Simulation summary

At the GGA-PBEsol level, N replacing O (site 1 of 5) in In2 O5 P1 [P1̄] (1 of 20 replaced) shows a unit-cell parameter a of 5.271 Å, a b of 6.458 Å, a cell parameter along the c axis of 6.736 Å, a ⟨dNN⟩ at the dopant site of 1.585 Å and a change in average atomic volume of 0.134 %.
At the GGA-PBEsol level, Al2 N1 P1 [Pmn2₁] shows a cell volume per atom of 14.6 Å3/atom.
According to LDA, a neutral P vacancy defect in ordered AlP₀.₂As₀.₈ [R3m] (supercell size: 40 atoms) (remark: doubtful: the moment doesn't fit the electron count, so bands are partly filled on this k-mesh) has a cell spin magnetic moment of 0.557 μ_B and a maximum atom-resolved spin moment of 0.101 μ_B.
At the PBE+D3(BJ) level, P substituting for Se in BiSbSeTe2 [R3m] (1 in 7) shows a substitutional energy of 1.36 eV.
At the PBE+D3(BJ) level, Br substituting for S (next to 3 Ta) in TaMoS4 [P-6m2] (1 in 16) shows a substitutional energy of -0.10 eV.
According to GGA-PBE, Ba4 O12 Pb1 Sn1 Zr2 [I4/mmm] has a formation energy from the elements of -2.61 eV atom⁻¹.
Experiment gives GaS (beta-GaS, hexagonal layered, P63/mmc) a band gap of 2.44 eV (few layers, 10.3 nm, spectroscopic imaging ellipsometry). At the HSE06@PBE level, a sheet of GaS [P-6m2] (4 layers) shows a calculated Eg of 2.44 eV.
Experimentally, the (110) surface of Ga1 P1 (F-43m) has an ionisation energy of 5.98 eV (single crystal, (110) face, 1x1 surface). At the WC level, the (110) surface plane of Ga1 P1 (thickness t = 9.6 Å) shows an ionization potential (IP) of 5.35 eV.
At the rev-vdW-DF2 level, a neutral Si vacancy (site 2 of 4) in TaSi2C3 [P3m1] (48-atom cell) shows a near-Fermi-level density of states (DOS, window half-width ≈ 0.4 eV) of 0.228 states/eV per atom.
According to GGA-PBE, the (010) surface plane of Bi2 Sb2 Se1 Te5 [Cm] (thickness t = 8.6 Å) has an avg. NN distance rNN of 2.806 Å, a distance between the top and bottom atomic planes of the slab of 9.943 Å and a separation of the closest pair of atoms of 2.696 Å.
According to PET-OMAD-S (machine-learned potential), the (101̄0) surface plane of ordered NaCl₀.₅Br₀.₅ [R3̄m] (thickness t = 10.8 Å) has a surface energy per unit area of 0.47 J/m2.
At the GGA-PBEsol level, As replacing Ge (next to 2 Ge and 2 Sn) in Ge2 Si1 Sn3 [Imm2] (dopant: As, 10%) shows a near-Fermi-level density of states (DOS, window half-width ≈ 0.4 eV) of 0.160 states/eV per atom.